* orthorhombic LiOH (Imm2, #44): HSE06 hybrid DFT calculated lowest direct bandgap 7.10 eV
* rhombohedral MgZnC2N4 (R-3m, #166): HSE06 hybrid DFT calculated lowest direct bandgap 4.42 eV, density 3.25 g/cc, energy relative to the most stable decomposition products 42 meV per atom
* chalcopyrite GaLiSe2: HSE06 hybrid DFT calculated lowest direct bandgap 3.18 eV [expt.: band gap = 3.3 eV (powder, diffuse reflectance)]
* tetragonal CoMn2H5O (I4mm, #107): r2SCAN+rVV10 calculated lowest direct bandgap 1.32 eV
* monoclinic Sn3TlSrCs3 (C2/m, #12): HSE06 hybrid DFT calculated lowest direct bandgap 1.31 eV
* orthorhombic Hf2LuRbO6 (Pmc21, #26): HSE06 hybrid DFT calculated lowest direct bandgap 6.01 eV
* K2Na2PdH4 (I4mm): HSE06 hybrid DFT calculated lowest direct bandgap 1.68 eV
* NaHg3O3I (R-3): HSE06 hybrid DFT calculated lowest direct bandgap 2.57 eV